Computed values

According to B3LYP, C15 YFe2 has a formation energy of 0.1 eV/atom.
According to BEEF-vdW, orthorhombic Pd2Ga (space group Pnma, #62) has a volume of 15 Å³/atom. Experiment gives it a volume of 14.54 Å³/atom (diffraction).
At the HSE level, C15 GdRh2 shows a spin moment of Gd of 7.12 μB.
At the r²SCAN level, 3R-CuInO2 (remark: without LO-TO splitting) shows a highest zone-center phonon of 671 cm-1. When it is measured, the highest zone-centre phonon is 678 cm⁻¹ (3-layer polytype, powder, Raman).
At the r2SCAN+D3 level, ferroelectric LiNbO3 (space group R3c) shows a bulk modulus of 122 GPa. As measured, LiNbO3 (R3c) has a bulk modulus of 112 GPa.
At the LC-ωPBE level, tetragonal MgH2 (r²SCAN-relaxed geometry) shows a computed band gap of 10.0 eV.
According to vdW-DF2, monoclinic K4Ge(P2S6)2 (space group C2/c, #15) has a volume of 28 Å³/atom. Measurements on it find a volume of 25.91 Å³/atom (293 K, diffraction).
At the HSE06 with spin-orbit coupling level, orthorhombic K2AgVS4 (space group Fddd, #70) (lattice parameters and atomic positions from r2SCAN+rVV10) shows a computed band gap of 2.3 eV.
At the r²SCAN level, 2D layered perovskite Cs3Sb2I9 shows a cohesive energy of 2.36 eV per atom.
At the PBE+D3 level, AgGaTe2 (space group I-42d) shows a formation energy of -0.2 eV/atom. Measurements on it find a formation enthalpy of -0.3099 eV/atom (298 K, EMF).
According to B3LYP, monoclinic NiSO4·H2O (space group C2/c, #15) has an isotropic shear modulus of 34.5 GPa, an isotropic Young's modulus of 87.2 GPa, an isotropic Poisson's ratio of 0.263, an elastic constant C11 of 148 GPa, an elastic constant C12 of 64.6 GPa and an elastic constant C13 of 34.1 GPa.
At the rev-vdW-DF2 level, Ir shows a longitudinal speed of sound of 5.47 km/s, a transverse speed of sound of 3.20 km/s and a Debye temperature of 433 K. In experiments on it, the longitudinal speed of sound is 5285 m/s (polycrystal, 293 K), the transverse speed of sound is 3050 m/s (fcc) and the Debye temperature is 425 K (A1).
According to BLYP, CdI2-type GeI2 (remark: it relaxed far from the starting structure) has a computed least direct gap of 2.54 eV. Measurements on it find a band gap of 2.59 eV (optical measurement).
At the optB88-vdW level, 2H-MoSe2 shows an isotropic shear modulus of 30.8 GPa, an isotropic Young's modulus of 75.9 GPa, an isotropic Poisson's ratio of 0.230, an elastic constant C11 of 168 GPa, an elastic constant C12 of 42.5 GPa and an elastic constant C13 of 11.6 GPa. When it is measured, the C11 is 191 GPa (single crystal, micro-Brillouin light scattering) and the C12 is 49 GPa (single crystal, micro-Brillouin light scattering).
According to HSE, Heusler Ni2HfGa has a formation energy of -0.6 eV/atom.
At the revPBE level, orthorhombic Ba4B11O20F (space group Cmc21, #36) shows a lattice constant a of 19.260 Å, a lattice constant b of 11.025 Å and a lattice constant c of 8.839 Å. In the lab, it shows a = 18.811, b = 10.715, c = 8.603 Å (296 K, diffraction, on the paper's own axes).
At the r2SCAN0 level, cotunnite-type SnCl2 (space group Pnma) shows a computed band gap of 4.8 eV. Measurements on it find a band gap of 3.9 eV (300 K, diffuse reflectance).
According to vdW-DF3-opt2, cotunnite (PbCl2) has a volume of 26 Å³/atom. As measured, it has a volume of 25.91 Å³/atom (diffraction).
At the optB88-vdW level, tetragonal ZnMn2O4 (space group I41/amd, #141) shows a spin moment of Mn of 3.09 μB.
According to B3LYP, KCl has a highest phonon at Γ with LO-TO splitting of 199 cm⁻¹ and a LO phonon at Γ of 199 cm⁻¹. Experiment gives it a zone-centre LO phonon of 212 cm⁻¹ (NaCl structure, electric-field-induced Raman).
At the r2SCAN, corrected for spin-orbit coupling level, orthorhombic CsSnI3 (space group Pnma, #62) (remark: it relaxed far from the starting structure) shows a formation energy of -1.0 eV/atom.
According to HSEsol, Al has a volume of 16 Å³/atom. Experimentally, Al (Fm-3m) has a volume of 16.60 Å³/atom (diffraction).
At the r²SCAN level, Ba8Sn4S15 (space group Pca21) shows a volume of 29 Å³/atom.
According to PBE+D3, B2 ScRh (space group Pm-3m, #221) has a volume of 16 Å³/atom. In experiments on it, the volume is 16.45 Å³/atom (diffraction).